molybdenum phosphide (P-6m2, hexagonal) by r2SCAN → elastic constant C33 513.4 GPa, elastic constant C44 173.9 GPa, Hill-averaged Poisson ratio 0.239, polycrystalline longitudinal sound velocity 7.613 km/s, vt (polycrystal) 4.460 km/s, θD^el 604.7 K [measured: Debye temperature = 573 K (hexagonal WC-type, single crystal, calorimetric, specific heat)]